Computed values

DFT-LDA gives orthorhombic germanium monosulfide (Pnma) (+1.8% shear, axes [010] and [001]) a computed smallest direct gap of 0.991 eV. When unstrained GeS (Pnma) is measured, the smallest direct gap is 1.6 eV (single crystal, room-temperature absorption).
HSE gives ScKSnS4 (Imma) a computed smallest direct gap of 1.191 eV.
MS0 predicts that sodium thiophosphate (Pmn21) (fixed Na3PSe4 cell) has a computed smallest direct gap of 3.274 eV. In the lab, unstrained Na3PS4 (P-421c) shows a band gap of 4.05 eV (powder, UV-vis diffuse reflectance).
DFT-LDA predicts that oxygen (Cmcm) (unrelaxed symmetry: Cmcm) has a computed smallest direct gap of 1.048 eV.